DFT results

Compound, Space group, System, Theory, Remark, Result, experimental value
MnGaB (manganese gallium boride), "Cmmm, no. 65", "(110) slab, thickness t = 11.1 Å", HSEsol, -, mean density of states in a window of roughly ±0.2 eV centred on EF 0.268 states/eV per atom; spin polarisation of the electronic states near the Fermi level -19.62 %; maximum spin magnetic moment on a single atom 3.267 Bohr magnetons, -
DyCo2Si2 (dysprosium cobalt silicide), "I4/mmm, no. 139", -, SevenNet-l3i5 (machine-learned potential), -, atomic volume 14.7 A^3/atom, volume = 15.10 Å³/atom (diffraction)
Ag6NiRh2Au3, Cmmm, -, r²SCAN, -, B0 135 GPa, -
Sn2PtS6 (tin platinum sulfide), "C2/m, no. 12", "nanosheet, thickness of 2 layers", HSE12, -, IP 7.18 eV, -
PtNi2Al3, P-3m1, "(10-10) surface, 10.8 Å film", TM, -, calculated Eg 0.00 eV, -
Li3PrSb2, P-3m1, -, SevenNet-l3i5 (machine-learned potential), -, ΔEf -0.85 eV per atom, -
Mg-Tb-Ni compound MgTbNi, "Cmcm, no. 63", -, r²SCAN, -, atomic volume 20.9 A^3/atom, -
La4FeRuRh2Ge8, "Cm, no. 8", -, SCAN+rVV10, -, mean density of states in a window of roughly ±0.4 eV centred on EF 0.406 states/eV per atom, -
FeSeS, "P2_1/c, no. 14", "substitutional Cl on the S site, substituted fraction x = 1/8", WC, doubtful: it includes the strain energy of another functional's geometry, substitutional energy 1.04 eV, -
Co-Cu-Sn compound CoCuSn4, "P4/mmm, no. 123", "(101) slab, thickness t = 7.2 Å", r²SCAN, -, calculated Eg 0.00 eV, -
Hf-Pt-Zn compound HfPt9Zn2, "P4/mmm, no. 123", "substitutional Ni on the Pt site (site 3 of 4), substituted fraction x = 1/18", r²SCAN, -, substitutional energy 0.34 eV, -
V-Co-Ga compound VCo2Ga, "Fm-3m, no. 225", -, LDA, doubtful: the smearing may have much effect on the result, maximum spin magnetic moment on a single atom 0.788 Bohr magnetons, -